As measured, Bi2Te3 (R-3m) has an ionisation energy of 5.3 eV (photoemission threshold) and an electron affinity of 5.2 eV. HSE06, as a correction to r²SCAN+rVV10 gives a (0001)-oriented surface of tellurobismuthite (Bi2Te3) an IP (HSE06) of 5.37 eV and an E_vac − E_C (HSE06) of 4.47 eV.
DFT-r2SCAN gives a (111)-oriented surface of Nb3Ge2 (space group P4/mbm, #127) a work function φ of 4.49 eV.
r²SCAN+rVV10 gives TaNb2Te6 (space group C2/m, #12) a magnetic moment per atom of 0.00 μB per atom.
r²SCAN+rVV10 predicts that a (010)-oriented surface of SnPO3F (space group P21/c, #14) has a valence band maximum below the vacuum level of 6.72 eV.
Experimentally, ZnCoFe4O8 (alloy, Fd-3m) has a band gap of 1.31 eV (diffuse reflectance). DFT-HSE06 gives ZnCoFe4O8 (space group R3m) a calculated E_gap of 1.90 eV.
DFT-r2SCAN gives CrGe53 (space group F-43m, #216) a magnetic moment per atom of 0.00 μB per atom.
r²SCAN+D4 predicts that a (001)-oriented surface of ZrMo2O8 (space group C2/m, #12) has a surface energy σ of 0.22 J m-2.
DFT-HSE06 predicts that Y6WO12 (space group R-3, #148) has a calculated E_gap of 4.53 eV.